PtSn2Zr2S10 in No. 164, under an applied pressure of 1.5 GPa by PET-OMat-S+D3(BJ) (machine-learned potential) -> atomic volume 20 A^3/atom
Zn2BeSeS2 in No. 156 by DFT-PBEsol -> atomic volume 19 A^3/atom
RhAl3 in Pmmn by TPSS -> atomic volume 14 A^3/atom
Zn2Ag4Si2Se3S5 in No. 1, +1.5% strain applied along the [100] axis by DFT-r2SCAN -> atomic volume 22 A^3/atom
SnPbSTe in No. 11 by SOGGA11 -> atomic volume 28 A^3/atom
beta-Si3N4 in P63/m, -2.25% uniaxial strain along [11-20] by GFN1-xTB (tight binding) -> atomic volume 11 A^3/atom; vs measured: unstrained Si3N4 (P63/m): volume = 10.39 Å³/atom (200 K, diffraction)
ZnAuNi2 in No. 65 by DFT-PBEsol -> atomic volume 13 A^3/atom
ZnRh2Ca2 in No. 71 by DFT-PBEsol -> atomic volume 20 A^3/atom